With DFT-LDA, we obtain for Ge4SSe2Te (Pm) (remark: doubtful: it includes the strain energy of another functional's geometry) a ΔH$_f$ of -0.18 eV atom⁻¹.
Calculations on U$_2$Ru$_2$Sn (#127) with DFT (PBEsol) yield a ΔH$_f$ of -0.22 eV atom⁻¹.
Calculations on ordered Al$_{0.75}$In$_{0.25}$Se (#8) with PET-OMat-S (machine-learned potential) (remark: doubtful: it includes the strain energy of another functional's geometry) yield a ΔH$_f$ of -0.65 eV atom⁻¹.
With PET-MAD-S 1.6 (machine-learned potential), we obtain for SrMg2Cu2Sn2 (R-3m) a ΔH$_f$ of -0.35 eV atom⁻¹.
Calculations on AlIn$_2$Se$_3$ (#1) with TM (remark: doubtful: it includes the strain energy of another functional's geometry) yield a ΔH$_f$ of -0.55 eV atom⁻¹.
Calculations on NiCu$_2$Sn$_4$ (#12) with SevenNet-0 (machine-learned potential) yield a ΔH$_f$ of -0.08 eV atom⁻¹.
Calculations on TaFeB$_4$ (#191) with OFR2 (remark: doubtful: it includes the strain energy of another functional's geometry) yield a ΔH$_f$ of -0.38 eV atom⁻¹.
With r2SCAN meta-GGA, we obtain for IrCo3 (P-6m2) (remark: doubtful: it includes the strain energy of another functional's geometry) a ΔH$_f$ of 0.05 eV atom⁻¹.
Calculations on a sheet of ZnBi2F12 (P-1) (1 layer) with r²SCAN+D3(BJ) yield a ΔH$_f$ of -2.09 eV atom⁻¹.
Calculations on CsAgRuCl6 (P312) with DFT (PBEsol) yield a ΔH$_f$ of -0.88 eV atom⁻¹.
With PET-OMat-S+D3(BJ) (machine-learned potential), we obtain for an ultrathin sheet of ordered W$_{0.2}$Mo$_{0.8}$Se$_2$ (#8) (1L nanosheet) a ΔH$_f$ of -0.55 eV atom⁻¹.
Calculations on ZrPd$_3$ (#139) with PET-OMat-S (machine-learned potential) yield a ΔH$_f$ of -0.78 eV atom⁻¹. When ZrPd3 (P63/mmc) is measured, the formation enthalpy is -337.6 kJ/mol (powder, direct synthesis calorimetry).